WC run on SnSi3 in P3m1 finished: average DOS within approximately ±0.4 eV of the Fermi level = 0.121 states/eV per atom
r2SCAN+D3(BJ) run on Sb2Te3 in P-3m1, +1% uniaxial strain parallel to [1-100] finished: E(ε) − E(0) = 0.569 meV atom⁻¹, stress along the uniaxial loading direction (positive for tension) = 0.568 GPa
evGW0@r2SCAN run on Ga2TeSe in P-6m2 finished: calculated E_g (direct) = 1.419 eV; vs measured: GaTe0.5Se0.5 (alloy, monoclinic, C2/m): band gap 1.8 eV (nanostructure, photoluminescence)
rev-vdW-DF2 run on Zr4S2Se5Te in P3m1, biaxially strained by -0.5% in the (0001) plane finished: V/N = 24.8 A^3/atom
DFT-r2SCAN run on MgIn5O8 in F-43m finished: unit cell dimension a = 9.128 Å, crystal density = 6.344 g/cm³, mean NN distance = 2.136 Å
r2SCAN+D3(BJ) run on ZrS2 in P63mc, biaxially strained by -0.5% in the (0001) plane finished: hole effective mass (harmonic mean over directions) = 0.816 m₀, E(ε) − E(0) = 0.651 meV atom⁻¹, direction-averaged in-plane stress σ_ip (positive for tension) = -0.842 GPa
DFT-HSE06 run on TiWMoCo in Imm2, +0.5% uniaxial strain along [010] finished: average DOS within approximately ±0.2 eV of the Fermi level = 0.566 states/eV per atom, spin polarization near the Fermi level = 29.32 %, largest local spin magnetic moment μ_spin = 1.936 μB, E(ε) − E(0) = 0.268 meV atom⁻¹, stress along the uniaxial loading direction (positive for tension) = 1.320 GPa
SevenNet-l3i5 (machine-learned potential) run on MoP2 in C2/m finished: V/N = 14.9 A^3/atom
r2SCAN+rVV10+SOC run on Mg3HfRh8 in P3m1 finished: ΔH_f = -0.39 eV per atom
DFT-HSE06 run on Rb3AgH4 in Imm2 finished: V/N = 22.7 A^3/atom
optB88-vdW run on InPTe in C2/m (remark: doubtful: differences from other cells or methods may come from unequal k-meshes, smearings or other settings) finished: lowest zone-center optical phonon frequency (negative if imaginary) = 15.04 1/cm
r2SCAN-L run on TaNbRu2Cu4 in Pmm2 (remark: doubtful: it includes the strain energy of another functional's geometry) finished: ΔH_f = 0.01 eV per atom
DFT-r2SCAN run on Hg2Zn4SeTe5 in P3m1 finished: V/N = 29.6 A^3/atom
DFT-PBEsol run on Al2W3 in R-3m finished: V/N = 15.2 A^3/atom
optPBE-vdW run on C12H4I4O2S4 in P-1, biaxially strained by +1% in the (100) plane finished: calculated band gap E_g = 0.00 eV
DFT-PBEsol run on PbHgSe2 in C2/m finished: V/N = 25.5 A^3/atom
DFT-r2SCAN run on InBi2 in P6/mmm finished: average DOS within approximately ±0.2 eV of the Fermi level = 0.496 states/eV per atom
DFT-PBEsol run on NaGaCl3Br in Cm, Cm chemical order, 44% hetero-pairs finished: crystal density = 2.606 g/cm³, mean NN distance = 2.336 Å, unit cell dimension a = 9.812 Å, b-axis length = 10.04 Å, c = 7.216 Å, lattice angle β of the conventional cell = 90.71 °
DFT-HSE06 run on Li6TaBiO8 in Fmm2, -3% uniaxial strain parallel to [010] finished: maximum first-shell bond length around bismuth = 2.196 Å, average Poisson strain = 0.742 %
DFT-r2SCAN run on RuCo5Cu2 in Immm, [001], [100] shear strain component = +3% finished: magnetization M = 1.35 μ_B/atom
DFT-HSE06 run on NaLaIn2Cl6 in R3 (remark: doubtful) finished: hole effective mass (harmonic mean over directions) = 5.514 m₀
DFT-r2SCAN run on Ge4SO7 in R3 finished: ΔH_f = -1.22 eV per atom
r2SCAN+D3(BJ) run on C4H6N2Se4 in P-1, at a pressure of 1 GPa (remark: doubtful) finished: hole effective mass (harmonic mean over directions) = 1.490 m₀
DFT-PBEsol run on NaAgMnTe2 in Cm, at a pressure of 1.5 GPa finished: hole effective mass (harmonic mean over directions) = 0.313 m₀, largest local spin magnetic moment μ_spin = 4.031 μB
PET-OMAD-S (machine-learned potential) run on CaNiCl6 in R-3 finished: isotropic shear modulus μ (Hill approximation) = 10.78 GPa, VRH-averaged elastic modulus E = 28.91 GPa, stiffness matrix element C11 = 40.08 GPa, stiffness matrix element C12 = 19.89 GPa, stiffness matrix element C13 = 25.31 GPa, stiffness matrix element C33 = 58.75 GPa
vdW-DF2 run on FrAg3S2 in P-3m1 (remark: doubtful: it relaxed to a cell whose proportions differ from the given one's by over 8%) finished: V/N = 34.6 A^3/atom
MACE-MPA-0 (machine-learned potential) run on Co9AgCu2 in P-1, -0.5% biaxial strain in the (001) plane finished: E(ε) − E(0) = 0.468 meV atom⁻¹, direction-averaged in-plane stress σ_ip (positive for tension) = -1.277 GPa
DFT-r2SCAN run on NaLi2AgI4 in Ama2 finished: V/N = 36.1 A^3/atom
DFT-r2SCAN run on Pb4CdS5 in I4 finished: ΔH_f = -0.67 eV per atom
DFT-r2SCAN run on hcp Cd in P63/mmc, at 1.5 GPa (remark: doubtful) finished: average Fermi velocity = 12.42 10⁵ m/s
DFT-PBEsol run on AgAu2InSn2 in P-4m2 finished: crystal density = 10.38 g/cm³, mean NN distance = 2.809 Å, unit cell dimension a = 4.599 Å, c = 6.463 Å, mean Sn-site bond distance (CN = 4) = 2.810 Å
r2SCAN+rVV10 run on TaPt in Pmma finished: ΔH_f = -0.67 eV per atom